Simulation summary

[rVV10] CuAlSnSe4 (I-4): calculated lowest direct band-gap energy E_dir = 0.264 eV
[r2SCAN+D4] AgBSe2 (C2/c): calculated lowest direct band-gap energy E_dir = 1.688 eV
[DFT (LDA)] Tl2CuAuI6 (I4/mmm), keeping the Cs2CuAuI6 lattice: calculated lowest direct band-gap energy E_dir = 0.969 eV
[HSE06+D3] AsS2 (C2/m), uniaxial strain ε = +1% along [010]: calculated lowest direct band-gap energy E_dir = 2.219 eV, mh* (harmonic average over directions) = 0.395 mₑ, energy relative to the unstrained structure = 0.570 meV/atom, tension-positive uniaxial stress = 0.803 GPa
[DFT-r2SCAN] Mg2Zn2SSe2Te (Amm2): calculated lowest direct band-gap energy E_dir = 1.479 eV
[DFT (LDA)] P2S3 (P21/c): calculated lowest direct band-gap energy E_dir = 2.127 eV
[WC] lakargiite (CaZrO3), uniaxial strain ε = +1.6% along [010]: calculated lowest direct band-gap energy E_dir = 4.044 eV
[r2SCAN+rVV10] CoPSe4 (C2/m): calculated lowest direct band-gap energy E_dir = 0.437 eV
[revPBE0] NaLiLuSbS4 (P2/m): calculated lowest direct band-gap energy E_dir = 3.066 eV
[revM11] Cs2NaSbO4 (I-4), 0.5 GPa: calculated lowest direct band-gap energy E_dir = 9.780 eV
[DFT-HSE06] Al7PAs2Sb4 (R3m), keeping the Ga7PAs2Sb4 lattice: calculated lowest direct band-gap energy E_dir = 1.057 eV
[DFT-r2SCAN] ordered SnS0.2Se0.6Te0.2 (R3m): calculated lowest direct band-gap energy E_dir = 0.284 eV
[DFT-HSE06] BiNbO4 (Cmc21): calculated lowest direct band-gap energy E_dir = 3.934 eV; vs experiment: BiNbO4 (P-1): band gap = 3.36 eV (powder, diffuse reflectance)
[GLLB-SC] CaK2Se2 (P-3m1), -0.8% biaxial strain in the (10-10) plane: calculated lowest direct band-gap energy E_dir = 4.890 eV
[DFT-HSE06] Pb4SbAsBr2 (I-4m2), +4.5% equibiaxial strain in (001): calculated lowest direct band-gap energy E_dir = 0.411 eV
[DFT-HSE06] SbGaO3 (Pnma), keeping the SbInO3 lattice: calculated lowest direct band-gap energy E_dir = 3.380 eV, median of the optical transition energies = 7.300 eV